r²SCAN run on beta-cristobalite SiO2 (I-42d), +3.6% shear strain between [110] and [001] (remark: without LO-TO splitting) finished: maximum zone-center phonon frequency (no LO-TO splitting) = 1138 cm⁻¹; vs experiment: unstrained SiO2 (rutile (stishovite), P42/mnm): highest zone-centre phonon 967 cm⁻¹ (Raman scattering)
r²SCAN+D3(BJ)-ATM run on ordered Sn0.5Si0.25Ge0.25O2 (#119) (remark: without LO-TO splitting) finished: maximum zone-center phonon frequency (no LO-TO splitting) = 976 cm⁻¹
PBEsol run on LaPd2Si (#166), on the lattice of LaPd2Ga (remark: without LO-TO splitting) finished: maximum zone-center phonon frequency (no LO-TO splitting) = 259 cm⁻¹
PBEsol run on TaRuAs (#216) (remark: without LO-TO splitting) finished: maximum zone-center phonon frequency (no LO-TO splitting) = 248 cm⁻¹
SevenNet-l3i5 (machine-learned potential) run on Pb4CoCuAg2N2 (#139) (remark: without LO-TO splitting) finished: maximum zone-center phonon frequency (no LO-TO splitting) = 903 cm⁻¹
PBEsol run on K2UO4 (#139) (remark: without LO-TO splitting) finished: maximum zone-center phonon frequency (no LO-TO splitting) = 684 cm⁻¹
r²SCAN run on CeFeGe3 (#107), +2% uniaxial strain along [001], other dimensions held (remark: without LO-TO splitting) finished: maximum zone-center phonon frequency (no LO-TO splitting) = 313 cm⁻¹
PBEsol run on Al4PAs2Sb (R3m) (remark: without LO-TO splitting) finished: maximum zone-center phonon frequency (no LO-TO splitting) = 431 cm⁻¹
r²SCAN run on KAsF6 (#148) (remark: without LO-TO splitting) finished: maximum zone-center phonon frequency (no LO-TO splitting) = 698 cm⁻¹
PBEsol run on Co4Al3Ge (P4/mmm), -3% biaxial strain in the (001) plane, other dimensions held (remark: without LO-TO splitting) finished: maximum zone-center phonon frequency (no LO-TO splitting) = 435 cm⁻¹
GFN1-xTB (tight binding) run on omega-phase Ti, -1.5% uniaxial strain along [0001] (remark: without LO-TO splitting) finished: maximum zone-center phonon frequency (no LO-TO splitting) = 278 cm⁻¹
HSE06+D3(BJ) run on 4Hb-TaS2 (P63/mmc), +1% biaxial strain in the (0001) plane (remark: without LO-TO splitting) finished: maximum zone-center phonon frequency (no LO-TO splitting) = 414 cm⁻¹; vs experiment: unstrained TaS2 (2H, P63/mmc): highest zone-centre phonon 404 cm⁻¹ (single crystal, 300 K, Raman spectroscopy)
PBEsol run on SrRu2S4O2 (C2), +2% biaxial strain in the (001) plane (remark: without LO-TO splitting) finished: maximum zone-center phonon frequency (no LO-TO splitting) = 530 cm⁻¹
r²SCAN run on stannite Cu2CdSnTe4, +1.5% uniaxial strain along [100] (remark: without LO-TO splitting) finished: maximum zone-center phonon frequency (no LO-TO splitting) = 186 cm⁻¹; vs experiment: unstrained Cu2CdSnTe4 (I-42m): highest zone-centre phonon 196 cm⁻¹ (powder, Raman)
PET-MAD-S 1.6 (machine-learned potential) run on Ti3InB (Pm-3m) (remark: without LO-TO splitting) finished: maximum zone-center phonon frequency (no LO-TO splitting) = 648 cm⁻¹
PBEsol run on Cu8Ag (I4/mmm) (remark: without LO-TO splitting) finished: maximum zone-center phonon frequency (no LO-TO splitting) = 235 cm⁻¹